[DFT-r2SCAN] Pd5InSe in P4/mmm: incompressibility = 145 GPa
[DFT-HSE06] rhombohedral AgBiSe2 in R-3m: calculated energy band gap = 0.70 eV [lab value: AgBiSe2 (P-3m1): band gap = 0.6 eV (at an unstated temperature)]
[DFT-r2SCAN] Li4MgF6 in C2: average volume per atom = 9.1 Å^3/atom
[r2SCAN+D4] SbBO3 in Cc: E_form = -1.92 eV per atom
[DFT-r2SCAN] NaRhSe2 in R-3m: theoretical density = 5.79 g/cm³, energy relative to the most stable decomposition products = 20 meV per atom, energy of cohesion = 3.73 eV per atom
[r2SCAN+D4] WTeSe in R3m: average volume per atom = 23.2 Å^3/atom
[r2SCAN+U] CoRuO4 in I41md: net magnetization = 0.05 μB/atom
[DFT-PBE] CsSbCl6 in R-3: calculated direct band gap = 1.91 eV
[DFT-r2SCAN] Ni5Rh4Pt in I41/a: net magnetization = 0.85 μB/atom
[DFT-r2SCAN] Zr2Hg in I4/mmm: average volume per atom = 22.4 Å^3/atom
[DFT-r2SCAN] TiNbN2 in I41/amd: incompressibility = 312 GPa
[DFT-PBE] hexagonal CsNiF3 in P63/mmc, compare: structure: DFT-PBE energy gap Eg = 1.58 eV
[DFT-PBE] Li2(N3)Cl in Pmn21: theoretical density = 1.38 g/cm³, energy relative to the most stable decomposition products = 18 meV per atom, energy of cohesion = 4.11 eV per atom
[DFT-HSE06] Zn3As2 in P-4m2: E_form = -0.20 eV per atom [lab value: Zn3As2 (phase not stated): formation enthalpy = -32 kcal/mol (298 K)]
[DFT-r2SCAN] LiYb2ZnSnSb in P3m1, treated as non-magnetic: shear elastic modulus = 36 GPa, Young's modulus = 88 GPa
[DFT-PBE] Ca2Be2TiN4 in P21/m: net magnetization = 0.00 μB/atom
[r2SCAN+rVV10] RuCl2F2 in Pbam: average volume per atom = 17.4 Å^3/atom
[r2SCAN+rVV10] yellow-phase RbPbI3: net magnetization = 0.00 μB/atom
[DFT-r2SCAN] Si2ON2 in Pnma: net magnetization = 0.00 μB/atom
[DFT-HSE06] Rb2AgInBr6 in I4/m: calculated energy band gap = 1.81 eV
[r2SCAN+rVV10] Cs4K2Ni2O7 in C2/m: average volume per atom = 20.4 Å^3/atom
[r2SCAN+rVV10] Cs2PbHgTe4 in I-42m: theoretical density = 6.28 g/cm³, energy relative to the most stable decomposition products = 82 meV per atom, energy of cohesion = 2.58 eV per atom
[r2SCAN+rVV10] FeGa2Se4 in P-42m: net magnetization = 0.00 μB/atom
[DFT-r2SCAN] VBeSi in Pnma: net magnetization = 0.00 μB/atom
[DFT-r2SCAN] GdTe3 in Cmcm: net magnetization = 0.00 μB/atom
[DD-r2SCANH with spin-orbit coupling] BaBi2Ta2O9 in I4/mmm: calculated energy band gap = 3.54 eV
[DD-r2SCANH with spin-orbit coupling] SnBr2 in Pnma: energy by which the lowest direct gap exceeds the band gap with the DD-r2SCANH functional = 0.10 eV
[DFT-r2SCAN] TlAuS2 in P4/mbm: net magnetization = 0.00 μB/atom
[DFT-r2SCAN] RbCu2I3 in Cmcm: E_form = -0.71 eV per atom
[AFQMC on cohesion (against r2SCAN)] BaZnH4 in F-43m: cohesive energy correction ΔE_coh from AFQMC = -0.09 eV per atom
[DFT-HSE06] defect chalcopyrite CdAl2Te4 in I-4: calculated energy band gap = 2.57 eV
[DFT-r2SCAN] KCrIrAs2 in I-4m2: theoretical density = 6.61 g/cm³, energy of cohesion = 3.94 eV per atom, density of states at the Fermi level = 0.401 per eV per atom